First-principles data

AlZr (#187); r2SCAN; cell volume per atom 20 Å³/atom
anatase HfO₂; PBE; E_f -3.5 eV atom⁻¹; vs measured: HfO2 (phase not stated): formation enthalpy = -1118 kJ/mol
PtCoGeSi (#26); PBE; cell volume per atom 14 Å³/atom
Fe₇Co (#71), (001)-plane biaxial strain: +0.5%; PBEsol; total magnetic moment per atom 2.2 μ_B/atom
TaZr2NbSi4 (Pmmm); SCAN (remark: doubtful: it includes the strain energy of another functional's geometry); E_f -0.4 eV atom⁻¹
GaAl₂BN₄ (#6), under 3 GPa; PBE; calculated energy band gap 3.3 eV
WMo₂N₃ (#12); PBEsol; electronic DOS in a window of about ±0.4 eV centered on the Fermi energy 0.452 states/eV per atom
simple cubic Bi (Pm-3m); revPBE+D3; cell volume per atom 34 Å³/atom; vs measured: Bi (R-3m): volume = 35.38 Å³/atom (diffraction)
LiBS₂ (#160), under 4 GPa; PBE; volume strain εV -5.808 %
LaPbAlTiO₆ (#131), (001)-plane biaxial strain: -1%; HSE06; calculated energy band gap 3.4 eV
wurtzite CuCl (P63mc), +1.6% uniaxial strain along [1-100]; PBE; mean transverse normal strain -0.612 %
diaspore-type HScO₂; MACE-MPA-0 (machine-learned potential); cell volume per atom 10 Å³/atom
Sn2BiTaO6 (Pmm2); vdW-DF-C09 (remark: doubtful: it includes the strain energy of another functional's geometry); E_f -1.8 eV atom⁻¹
cubic BaTiO₃ (#221); PBEsol; average high-frequency dielectric constant 6.793; static refractive index n(0) averaged over directions 2.606; extraordinary minus ordinary refractive index 0.000; vs measured: refractive index = 2.4 (cubic, single crystal, approximate, above Curie point, interferometry); BaTiO3 (P4mm): electronic permittivity = 5.4; BaTiO3 (phase not stated): size of the birefringence = 0.056 (single crystal, at 546 nm, flux-grown, ferroelectric phase)
Fe₃CoNi₂ (#123), +2% (001) biaxial strain, out-of-plane dimension fixed; PBE; electronic DOS in a window of about ±0.2 eV centered on the Fermi energy 0.894 states/eV per atom; degree of spin polarisation around EF -63.96 %; highest spin magnetic moment among all atomic sites 2.733 μB; mean in-plane stress σ∥ (positive = tensile) 6.685 GPa
ScTaC₂ (#166), (0001)-plane biaxial strain: -0.8%; PBEsol; minimum optical phonon frequency ω_min at the Γ point (imaginary modes negative) 195.0 cm^-1
CdZn₂Te₃ (#8), Cm chemical order, 39% hetero-pairs; PBE+D3(BJ); calculated energy band gap 0.8 eV
Cs₂SnGeBr₃Cl₃ (#47), (001)-plane biaxial strain: +3%; PBEsol; mean in-plane stress σ∥ (positive = tensile) 1.603 GPa
ordered Cd₀.₅Zn₀.₅Cl₂, 2D sheet; PBE; minimum optical phonon frequency ω_min at the Γ point (imaginary modes negative) 54.48 cm^-1
ordered In₀.₂₅Al₀.₇₅N (#6), (001)-plane biaxial strain: +3%; PET-OMat-S (machine-learned potential); ΔE vs. the undeformed cell 21.50 meV/atom; mean in-plane stress σ∥ (positive = tensile) 9.355 GPa
Si₄N₄Cl₃Br, 2D sheet; PBE (remark: doubtful); valence band maximum below the vacuum level 6.3 eV
PdFe₂CoNi₈ (#123); PBE; electronic DOS in a window of about ±0.4 eV centered on the Fermi energy 1.036 states/eV per atom; degree of spin polarisation around EF -62.73 %; highest spin magnetic moment among all atomic sites 2.880 μB
CaMnO2 (C2/m); PET-OMat-S (machine-learned potential); cell volume per atom 13 Å³/atom
theta-Al2O3 (C2/m), +2% biaxial strain in the (001) plane; HSE06@PBE; calculated min. direct gap 6.174 eV; vs measured: unstrained Al2O3 (α, R-3c): band gap = 8.7 eV (single crystal)
ordered Ge₀.₅Sn₀.₅O₂ (#4); HSE06@PBE; calculated min. direct gap 4.044 eV
Zr3Sn3N8 (R-3m); PBEsol; cell volume per atom 13 Å³/atom
AlBNP (#156), -3% (0001) biaxial strain, out-of-plane dimension fixed; r2SCAN; reciprocal of the direction-averaged inverse hole effective mass 0.372 m_e; ΔE vs. the undeformed cell 33.34 meV/atom; mean in-plane stress σ∥ (positive = tensile) -16.40 GPa
ScGa₂Al₂N₅ (#160); SevenNet-l3i5 (machine-learned potential); E_f -1.1 eV atom⁻¹
Ru₄Co (#164); PET-OMat-S (machine-learned potential); C44 134.2 GPa; Poisson's ratio from the Hill-averaged bulk and shear moduli 0.255; longitudinal sound speed in the polycrystalline material 6.400 km s⁻¹; S-wave velocity of the polycrystalline material 3.672 km s⁻¹; Debye characteristic temperature from elastic data 512.6 K
delta-TiH₂; r2SCAN; average Fermi velocity 1.989 10⁵ m/s
ordered Cd₀.₆₂₅Zn₀.₃₇₅Te (#8); PBE; cell volume per atom 33 Å³/atom
Hf₂Ni₂Sn (#127), uniaxial strain ε = +0.5% along [001]; PBE; lattice parameter along the a axis 7.069 Å; unit-cell parameter c 3.405 Å; theoretical density 11.57 g/cc; ⟨dNN⟩ 2.640 Å; shortest Ni–X distance (X in the first shell) 2.516 Å; maximum distance from Ni to its first-shell neighbors 2.791 Å